Computed values

When AlScCu<sub>2</sub>Se<sub>4</sub> in I-42m (+1.5% (001) biaxial strain) is calculated with vdW-DF3-opt1, the calculated E<sub>g</sub>^dir is 1.225 eV.

When Pt2AgGa in I4/mmm is calculated with PET-OMat-S (machine-learned potential), the atomic volume is 16 Å³ per atom.

We ran DFT (PBEsol) on InCs<sub>2</sub>As in Amm2 and found that its lowest ω<sub>opt</sub>(Γ) (< 0 if imaginary) is 35.38 cm-1.

When AuNa<sub>3</sub>I<sub>2</sub> in I4/mmm is calculated with HISS+SOC, the electron band mass is 0.57 m_0.

We ran PBEsol on HSE06 bands + SOC on GeSi<sub>3</sub> in P3m1 (+1.2% (0001) biaxial strain) (remark: doubtful) and found that its directionally averaged electron mobility at 300 K is 663.4 cm2/V·s, its electron mobility (strain-plane average, 300 K) is 905.1 cm2/V·s, its μ<sub>e</sub>,⊥(300 K) along the strain-plane normal is 180.0 cm2/V·s, its one-third of the trace of the hole mobility tensor at 300 K is 2952 cm2/V·s, its mean mobility of holes parallel to the strained plane at 300 K is 3562 cm2/V·s and its component of the hole mobility tensor normal to the strained plane at 300 K is 1730 cm2/V·s.

We ran SOGGA on Ag<sub>4</sub>ScMg<sub>3</sub> in P4/mmm (remark: without LO-TO splitting) and found that its highest-frequency Γ mode without LO–TO splitting is 255 cm-1.

We ran DFT (r2SCAN) on beta-Nb<sub>2</sub>C in P-31m and found that its atomic volume is 14 Å³ per atom.

We ran DFT (PBEsol) on ZnAgNi<sub>2</sub> in P4/mmm and found that its D(E) averaged from about 0.2 eV below to about 0.2 eV above E<sub>F</sub> is 0.445 states/eV per atom, its average electron speed at the Fermi level is 4.756 10⁵ m/s, its modulus of rigidity (Hill average) is 44.81 GPa, its E<sub>VRH</sub> is 123.4 GPa, its elastic stiffness c11 is 212.2 GPa and its elastic stiffness c12 is 123.8 GPa.

We ran PET-OMat-S (machine-learned potential) on Al<sub>2</sub>B<sub>2</sub>N<sub>2</sub>SbAs in Cm (with the lattice vectors of Ga<sub>2</sub>B<sub>2</sub>N<sub>2</sub>SbAs) (remark: without LO-TO splitting) and found that its highest-frequency Γ mode without LO–TO splitting is 769 cm-1.

In experiments on MgGeN2 (Pna21), the band gap is 4.28 eV (film, optical transmittance). We ran GLLB-SC on MgGeN<sub>2</sub> in I-42d (under 9 GPa) and found that its calculated E<sub>g</sub>^dir is 4.975 eV.

We ran DSH on Au<sub>2</sub>K<sub>6</sub>Se<sub>3</sub>S in R3 and found that its calculated band-gap energy is 4.3 eV.

We ran SevenNet-l3i5+D3(BJ) (machine-learned potential) on NO<sub>2</sub> in P-1 (under 2 GPa) and found that its lowest ω<sub>opt</sub>(Γ) (< 0 if imaginary) is 107.7 cm-1.

We ran DFT (r2SCAN) on SrCaPCl in P3m1 and found that its atomic volume is 31 Å³ per atom.

When VInSbF6 in P3 (+2% biaxial strain in the (0001) plane) is calculated with PBEsol+DMFT, the maximum long-time d-shell magnetic moment in the paramagnetic phase is 2.970 μ_B and the max. instantaneous d moment is 3.004 μ_B.

When FeSi<sub>2</sub> in Fm-3m is calculated with r2SCAN-L, the D(E) averaged from about 0.2 eV below to about 0.2 eV above E<sub>F</sub> is 0.886 states/eV per atom and the average electron speed at the Fermi level is 4.049 10⁵ m/s.

We ran DFT (r2SCAN) on AlCu<sub>2</sub> in C2/m and found that its D(E) averaged from about 0.2 eV below to about 0.2 eV above E<sub>F</sub> is 0.240 states/eV per atom.

We ran PET-OMAD-S (machine-learned potential) on Ga<sub>5</sub>N<sub>4</sub>As in I-4m2 and found that its modulus of rigidity (Hill average) is 64.23 GPa, its E<sub>VRH</sub> is 167.6 GPa, its elastic stiffness c11 is 227.4 GPa, its elastic stiffness c12 is 88.93 GPa, its elastic stiffness c13 is 114.8 GPa and its elastic stiffness c33 is 197.3 GPa.

When Ag<sub>2</sub>CaP in Cm is calculated with DFT (r2SCAN), the atomic volume is 22 Å³ per atom.

When B<sub>2</sub>NP in R3m (+1.5% (0001) biaxial strain, out-of-plane dimension fixed) is calculated with SevenNet-l3i5 (machine-learned potential), the total energy per atom referenced to zero strain is 6.291 meV per atom and the mean in-plane stress σ<sub>∥</sub> (positive = tensile) is 7.898 GPa.

When Cu<sub>3</sub>MgS<sub>2</sub>Te<sub>2</sub> in R3m is calculated with DFT (r2SCAN), the D(E) averaged from about 0.2 eV below to about 0.2 eV above E<sub>F</sub> is 0.552 states/eV per atom.

We ran TM on NiCu2In in P4/mmm (remark: doubtful: it includes the strain energy of another functional's geometry) and found that its ΔE<sub>f</sub> is -0.1 eV per atom.

We ran DFT (LDA) on Hg3ZnTe4 in Amm2 (remark: without LO-TO splitting) and found that its highest-frequency Γ mode without LO–TO splitting is 169 cm-1.

We ran r2SCAN+SOC on GeSiC in P3m1 (ε_[0001] = -3%, uniaxial) (remark: doubtful) and found that its total energy per atom referenced to zero strain is 10.75 meV per atom.

When HfTaNbSi6 in P2 is calculated with PET-OMAD-S (machine-learned potential) (remark: without LO-TO splitting), the highest-frequency Γ mode without LO–TO splitting is 379 cm-1.